Computed values

- polar orthorhombic (Pca21) HfO<sub>2</sub> with Mg on 3.12% of the cation sites and compensating vacancies on 1.56% of the O sites, (001) film, -2% biaxial strain, one Hf<sub>31</sub>MgO<sub>63</sub> SQS: r2SCAN+rVV10 (remark: not checked against measurements) lattice constant a 5.118 Å, lattice constant b 4.915 Å, lattice constant c 5.121 Å
- lithium- and silicon-codoped wurtzite GaN, with 2.08% and 4.17% of cation sites occupied, respectively, no applied stress, one SQS realization with cell contents Ga<sub>45</sub>Si<sub>2</sub>LiN<sub>48</sub>: DFT-PBEsol (remark: not checked against measurements) lattice constant a 3.173 Å, lattice constant c 5.169 Å
- Gd-doped wurtzite Al<sub>0.75</sub>Sc<sub>0.25</sub>N with Gd on 2.08% of cation sites, no applied stress, one SQS realization with cell contents Al<sub>35</sub>Sc<sub>12</sub>GdN<sub>48</sub>: hybrid DFT (HSE06) (remark: not checked against measurements) lattice constant a 3.235 Å, lattice constant c 5.019 Å
- wurtzite AlN with Mg on 16.7% of the cation sites and Hf on 16.7% of the cation sites, (0001) film at -3% biaxial strain, one quasi-random Al32Mg8Hf8N48 cell: DFT (r2SCAN) (remark: not checked against measurements) lattice constant a 3.142 Å, lattice constant c 5.184 Å
- anatase TiO2 with 1 Zn for Ti and 1 O vacancy in 8 formula units, lowest arrangement found, stress-free, space group Cm, the ideal anatase cell's axes a ≤ b: r2SCAN+rVV10 (remark: not checked against measurements) lattice constant a 3.700 Å, lattice constant b 3.869 Å, lattice constant c 9.935 Å, volume per formula unit 35.55 Å³, largest deviation of a cell angle from 90° 1.5 degrees
- polar orthorhombic (Pca21) ZrO<sub>2</sub> with Al on 6.25% of the cation sites and compensating vacancies on 1.56% of the O sites, (001) film, -1% biaxial strain, one Zr<sub>30</sub>Al<sub>2</sub>O<sub>63</sub> SQS: DFT-PBEsol (remark: not checked against measurements) lattice constant a 5.188 Å, lattice constant b 4.983 Å, lattice constant c 5.088 Å
- wurtzite-type AlN with yttrium on 8.33% of the cation sites, filling adjoining basal planes sequentially, σ = 0, Al<sub>44</sub>Y<sub>4</sub>N<sub>48</sub> supercell: hybrid DFT (HSE06) (remark: not checked against measurements) lattice constant a 3.160 Å, lattice constant c 5.046 Å
- polar orthorhombic (Pca21) Hf<sub>0.75</sub>Zr<sub>0.25</sub>O<sub>2</sub> with Al on 12.5% of the cation sites and compensating vacancies on 3.12% of the O sites, no applied stress, one SQS realization with cell contents Hf<sub>21</sub>Zr<sub>7</sub>Al<sub>4</sub>O<sub>62</sub>: DFT (LDA) (remark: not checked against measurements) lattice constant a 5.190 Å, lattice constant b 4.945 Å, lattice constant c 4.989 Å
- KCu4S3 [P4/mmm]: DFT (r2SCAN) lattice constant a 3.854 Å, lattice constant c 9.307 Å; vs experimental value: a = 3.899, c = 9.262 Å (KCu4S3 type)
- GaN in the flat-layer P6_3/mmc-type hexagonal structure (planarity imposed), with Mg on 16.7% and Zr on 16.7% of cation sites, no applied stress, one SQS realization with cell contents Ga<sub>32</sub>Mg<sub>8</sub>Zr<sub>8</sub>N<sub>48</sub>: DFT (r2SCAN) (remark: not checked against measurements) lattice constant a 3.434 Å, lattice constant c 4.627 Å
- polar o-phase of Hf<sub>0.5</sub>Zr<sub>0.5</sub>O<sub>2</sub> (Pca2₁), (101) film, -2% biaxial strain, one Hf<sub>16</sub>Zr<sub>16</sub>O<sub>64</sub> SQS: DFT (r2SCAN) (remark: not checked against measurements) lattice constant a 5.264 Å, lattice constant b 4.950 Å, lattice constant c 5.073 Å
- zinc- and titanium-codoped wurtzite Al<sub>0.75</sub>Sc<sub>0.25</sub>N, with 8.33% and 8.33% of cation sites occupied, respectively, no applied stress, one SQS realization with cell contents Al<sub>28</sub>Sc<sub>12</sub>Ti<sub>4</sub>Zn<sub>4</sub>N<sub>48</sub>: hybrid DFT (HSE06) (remark: not checked against measurements) lattice constant a 3.258 Å, lattice constant c 5.004 Å
- tetragonal YNi<sub>2</sub>Si<sub>2</sub> [I4/mmm]: DFT (r2SCAN) lattice constant a 3.948 Å, lattice constant c 9.491 Å; vs experimental value: a = 3.955, c = 9.568 Å (powder, X-ray diffraction)
- Pca2₁ Hf<sub>0.5</sub>Zr<sub>0.5</sub>O<sub>2</sub> with 12.5% Ti on the cation sites, (111) film, 0% biaxial strain, one Hf<sub>14</sub>Zr<sub>14</sub>Ti<sub>4</sub>O<sub>64</sub> SQS: DFT (LDA) (remark: not checked against measurements) lattice constant a 5.174 Å, lattice constant b 4.950 Å, lattice constant c 4.983 Å
- zinc blende Al<sub>0.67</sub>Sc<sub>0.33</sub>N doped with 8.33% La on the cation sites, no applied stress, one SQS realization with cell contents Al<sub>28</sub>Sc<sub>16</sub>La<sub>4</sub>N<sub>48</sub>: r2SCAN+rVV10 (remark: not checked against measurements) lattice constant a 4.624 Å
- tetragonal Mg<sub>2</sub>Ir<sub>5</sub>AlB<sub>2</sub> [P4/mbm]: DFT (r2SCAN) lattice constant a 9.389 Å, lattice constant c 2.918 Å